HgMoF3 in Pm-3m | r2SCAN+U | V/N: 15 A^3/atom
NaLaTc2O6 in Pmn2_1, orthorhombic | DFT (r2SCAN) | V/N: 12 A^3/atom
NaLiSe in P4/nmm, tetragonal | DFT (r2SCAN) | V/N: 20 A^3/atom
stillwellite-type PbBPO5 | hybrid DFT (HSE06) | V/N: 12 A^3/atom; vs measured: volume = 11.55 Å³/atom (diffraction)